Calculated properties

With SevenNet-l3i5 (machine-learned potential), we obtain for Mn1 Sr1 Zn3 in Pm3̄m, cubic (remark: not the ground state) a volume of 22 Å³ per atom. Calculations on Ge1 Re3 in I4/mmm, tetragonal with PBEsol yield a volume of 14 Å³ per atom. With LDA, we obtain for SnV2S5Te in P3m1 (on the lattice of SnMo2S5Te) a net moment of 0.1 μB per atom. Calculations on BaP2O6 in C2/c (on the lattice of BaAs2O6) with r2SCAN0 yield a theoretical band gap of 7.4 eV. With GFN1-xTB (tight binding), we obtain for Ni3Si in Pm-3m (+3.6% shear strain between [110] and [001]) an energy relative to the unstrained cell of 1.030 meV/atom and a shear stress of 0.664 GPa. With r2SCAN, we obtain for CaIrFeGe2 in I-4m2 (remark: doubtful) an energy of formation of -0.5 eV per atom. Experimentally, Nb2 O6 Sr1 (P21/c) at ambient pressure has a volume of 13.18 Å³/atom (diffraction). Calculations on Nb2 O6 Sr1 in P3̄1m, trigonal (at 7.5 GPa) with r2SCAN yield a volume of 13 Å³ per atom. With SG4, we obtain for Ac2NOCl in P3m1 a volume of 23 Å³ per atom.